Simulation summary

1. RbNaBe2P2 (P-3m1): r2SCAN mean atomic volume 19.7 A^3/atom
2. Cd₆As (P4/mmm): r2SCAN+rVV10 volume-normalized absorption cross-section of a small spherical particle in water, averaged over λ = 700–1350 nm 3.1 μm² per μm³, volume-normalized absorption cross-section of a small spherical particle in water, averaged over λ = 400–700 nm 12.0 μm² per μm³
3. Cs₂Pt₃Se₄ (Fmmm): PBE mean atomic volume 31.4 A^3/atom
4. SrBr2 (Pnma): r2SCAN+rVV10 mean atomic volume 34.1 A^3/atom; vs experiment: volume 37.65 Å³/atom (diffraction)
5. CaBrCl (Pmn2₁): r2SCAN mean atomic volume 30.4 A^3/atom
6. cristobalite SiO₂ (P4₁2₁2): r2SCAN maximum eigenvalue of the hole effective-mass tensor 2.60 m_0, energy separation between the highest and second-highest valence bands at the VBM k-point 0.31 eV, smallest vertical gap to the next band up among states near the conduction band edge 2.96 eV, minimum splitting between the top two valence bands near the VBM 0.24 eV, abs(Ec↑ − Ec↓) 0.00 eV, depth of the highest opposite-spin valence state below the valence band maximum 0.00 eV
7. LuI₂Br (C2): HSE06 calculated min. direct gap 4.10 eV
8. SrC₄O₄ (P4/m): DD-r2SCANH with spin-orbit coupling minimum direct energy gap less the fundamental gap with the dielectric-dependent hybrid DD-r²SCANH 0.43 eV
9. BaRh₂Ge₄S₆ (Pbca): r2SCAN net spin moment 0.00 μB/atom
10. Rb₂ZnTe₃ (C2/m): r2SCAN optical dielectric constant 5.20
11. xenotime YPO₄: r2SCAN+D4 mean atomic volume 11.9 A^3/atom; vs experiment: volume 11.87 Å³/atom (diffraction)
12. Sc₂O₂ICl (Pmm2): r2SCAN+D4, averaged at 300 K ⟨mh*⟩ 0.59 m_0
13. HgCd₃P₂I₂ (P2₁): r2SCAN calculated bandgap energy 1.93 eV
14. Li₂AlBS₄ (I4̄): r2SCAN density 2.15 g/cm^3, energy relative to competing phases 28 meV/atom, cohesive energy of the solid 4.26 eV per atom
15. SrF (P4/nmm): vdW-DF3-opt2 calculated bandgap energy 0.00 eV
16. In₃AsSe₂S (R3m): r2SCAN+rVV10 mean atomic volume 26.7 A^3/atom